{"formula": "CaIn", "sg": "Pm-3m, #221", "xc": "PET-OMat-S (machine-learned potential)", "c11 [GPa]": 28.07, "c12 [GPa]": 34.44, "c44 [GPa]": 34.09}
{"formula": "Mn3Ga2Al10", "sg": "Cm", "xc": "DFT-PBE", "largest single-site spin moment (m_max) [Bohr magnetons]": 0.400}
{"formula": "ordered In₀.₇₅Ga₀.₂₅P", "sg": "R3m, #160", "case": "(0001) biaxial strain, ε = -0.8%", "xc": "PBEsol+D3(BJ)", "me* [m0]": 0.09}
{"formula": "ordered Ge₀.₄Si₀.₆O₂", "sg": "C2, #5", "case": "(001) biaxial strain, ε = +1%", "xc": "DFT-PBE", "mean atomic volume [A^3/atom]": 22.4}
{"formula": "ordered In₀.₅Sc₀.₅N", "sg": "P3m1, #156", "case": "at 12 GPa", "xc": "MACE-MPA-0 (machine-learned potential)", "mean atomic volume [A^3/atom]": 13.3}
{"formula": "HfCo₄Al₈", "sg": "I4/mmm, #139", "xc": "PW91", "formation energy from the elements [eV atom⁻¹]": -0.51}
{"formula": "In₄YAs₃N₈", "sg": "P3m1, #156", "xc": "DFT-PBEsol", "near-Fermi-level density of states (DOS, window half-width ≈ 0.4 eV) [states/eV per atom]": 0.107}
{"formula": "Bi₂TiAlO₆", "sg": "P4/mmm, #123", "xc": "MACE-MPA-0 (machine-learned potential)", "lowest zone-center optical phonon frequency (negative if imaginary) [cm^-1]": -160.5}
{"formula": "CsSr₂AsCl₂", "sg": "P-6m2, #187", "case": "shear strain of +0.75% between the [0001] and [1-100] directions", "xc": "MACE-MPA-0 (machine-learned potential)", "lowest zone-center optical phonon frequency (negative if imaginary) [cm^-1]": 24.40}
{"formula": "Zr₃CN", "sg": "R3c, #161", "case": "(0001) biaxial strain, ε = +1.2%", "xc": "DFT-PBE", "strain perpendicular to the (0001) plane [%]": -0.742}
{"formula": "ordered GaP₀.₂₅As₀.₇₅", "sg": "I-42m, #121", "xc": "DFT-PBE", "mean atomic volume [A^3/atom]": 23.0}
{"formula": "ThCN", "sg": "C2/m", "xc": "DFT-PBEsol", "mean atomic volume [A^3/atom]": 16.5}
{"formula": "Zr₄ZnPbC₂", "sg": "P-6m2, #187", "xc": "MACE-MPA-0 (machine-learned potential)", "incompressibility [GPa]": 109}
{"formula": "SnSi4Ge5", "sg": "I-4m2", "xc": "DFT-PBEsol", "remark": "doubtful: it includes the strain energy of another functional's geometry", "formation energy from the elements [eV atom⁻¹]": 0.05}
{"formula": "3R-moly disulfide", "sg": "R3m, #160", "case": "(0001) biaxial strain, ε = +0.75%", "xc": "GFN1-xTB (tight binding)", "remark": "doubtful: it relaxed to a cell whose proportions differ from the given one's by over 8%", "mean atomic volume [A^3/atom]": 18.0, "lab value": "unstrained MoS2 (R3m): volume 17.68 Å³/atom (diffraction)"}
{"formula": "ordered Cd₀.₅Zn₀.₅Se₀.₅Te₀.₅", "sg": "P3m1, #156", "case": "(0001) biaxial strain, ε = -1%", "xc": "DFT-HSE06", "calculated bandgap energy [eV]": 0.42}
{"formula": "cubic Laves phase ThIr₂", "xc": "DFT-r2SCAN", "formation energy from the elements [eV atom⁻¹]": -0.87, "lab value": "formation enthalpy -234 kJ/mol (give or take 0.035, by high-temperature direct synthesis calorimetry)"}
{"formula": "Au₃PdSn₄", "sg": "P-3m1, #164", "xc": "revPBE", "formation energy from the elements [eV atom⁻¹]": -0.17}
{"formula": "Pb2ZrTiO6", "sg": "I4mm", "case": "+2% biaxial strain in the (100) plane, other dimensions held", "xc": "HSEsol", "calculated Eg^dir [eV]": 3.834}
{"formula": "La₂ZnSnO₆", "sg": "R-3, #148", "xc": "DFT (LDA)", "mean atomic volume [A^3/atom]": 12.6}
{"formula": "MnSnS₂", "sg": "C2/m, #12", "xc": "DFT (LDA)", "net spin moment [Bohr magnetons per atom]": 0.00}
{"formula": "ordered NaIn₀.₅Ga₀.₅", "sg": "F-43m, #216", "xc": "DFT-PBEsol", "a [angstrom]": 7.079, "theoretical density [g/cm^3]": 4.317, "mean nearest-neighbour distance [angstrom]": 3.065}
{"formula": "Ba₂ZrSnO₆", "sg": "P4/mmm, #123", "case": "(001) biaxial strain, ε = +0.5%", "xc": "rigid-ion Morse (force field)", "mean atomic volume [A^3/atom]": 14.5}
{"formula": "CsNaMnO₂", "sg": "Cccm, #66", "xc": "PBE+U", "net spin moment [Bohr magnetons per atom]": 0.00}